Computed values

| Compound | Symmetry | Case | measured | Theory | Remark | Highest Γ-point phonon frequency [1/cm] |
|---|---|---|---|---|---|---|
| Ca2Mg3Au | R-3m | - | - | PBEsol | without LO-TO splitting | 317 |
| monoclinic Pb₄Cd₂S₃Se₃ | C2/m, monoclinic | - | - | r²SCAN | without LO-TO splitting | 213 |
| orthorhombic Sr₂Bi₂O₇ | Imma, orthorhombic | - | - | MACE-MPA-0 (machine-learned potential) | without LO-TO splitting | 638 |
| trigonal Ta₂WSiC₄ | P3m1, trigonal | -0.8% isotropic strain within the (0001) plane | - | HSE06 | without LO-TO splitting | 760 |
| monoclinic Na₂Li₂SnO₄ | C2/m, monoclinic | - | - | PBEsol | without LO-TO splitting | 586 |
| SnGe4C | I-4m2 | at 3 GPa | - | PBEsol | without LO-TO splitting | 479 |
| tetragonal NbPO₅ (niobium oxyphosphate) | P4/nmm, tetragonal | +1.6% isotropic strain within the (100) plane | - | SevenNet-0+D3(BJ) (machine-learned potential) | without LO-TO splitting | 1092 |
| orthorhombic YMoN₃ | Cmcm, orthorhombic | - | - | PBEsol | without LO-TO splitting | 922 |
| AuGaSSe | P63mc | on the lattice of InGaSSe | - | HSE06+D3(BJ) | without LO-TO splitting | 302 |
| tetragonal TaNi | P4/mmm, tetragonal | - | - | LDA | without LO-TO splitting | 230 |
| cubic HfSi (hafnium monosilicide) | Fm-3m, cubic | - | - | PBEsol | without LO-TO splitting | 351 |
| SrCa2Ga4 | Immm | - | - | HSEsol | doubtful: differences from other cells or methods may come from unequal k-meshes, smearings or other settings; without LO-TO splitting | 222 |
| tetragonal Lu₃RhNi₂ | P4/mmm, tetragonal | - | - | r²SCAN | without LO-TO splitting | 156 |
| cubic ZrZnCuIn | F-43m, cubic | - | - | PET-MAD-S 1.6 (machine-learned potential) | without LO-TO splitting | 190 |
| rhombohedral Al₇P₂N₃Sb₂ | R3m, rhombohedral | - | - | PET-MAD-S 1.6 (machine-learned potential) | without LO-TO splitting | 784 |
| cubic BaWO₃ | Pm-3m, cubic | - | - | PBEsol | without LO-TO splitting | 588 |
| hexagonal Hf₂S (dihafnium sulfide) | P6₃/mmc, hexagonal | -1.2% isotropic strain within the (10-10) plane | - | MACE-MPA-0 (machine-learned potential) | without LO-TO splitting | 286 |
| rhombohedral MgLa₂SnO₆ | R-3, rhombohedral | uniaxial strain ∥ [0001]: +2.4% | unstrained MgLa2SnO6 (P21/c): highest zone-centre phonon = 668.6 cm⁻¹ (powder, Raman) | PET-OMAD-S+D3(BJ) (machine-learned potential) | without LO-TO splitting | 633 |
| monoclinic Li₂Ba₂ZrS₅ | C2/m, monoclinic | +0.5% isotropic strain within the (001) plane | - | r²SCAN | without LO-TO splitting | 450 |
| tetragonal LaPtGaN | P4/nmm, tetragonal | - | - | PBEsol | without LO-TO splitting | 614 |
| cubic WV | Pm-3m, cubic | - | - | PBEsol | without LO-TO splitting | 286 |
| monoclinic Ca₃NF₃ | P2₁/m, monoclinic | - | - | r²SCAN | without LO-TO splitting | 510 |
| rhombohedral Ca₂Pd₃Au | R-3m, rhombohedral | - | - | PET-OMat-S (machine-learned potential) | without LO-TO splitting | 225 |
| tetragonal TiNiIrSn | I-4m2, tetragonal | - | - | HISS | without LO-TO splitting | 260 |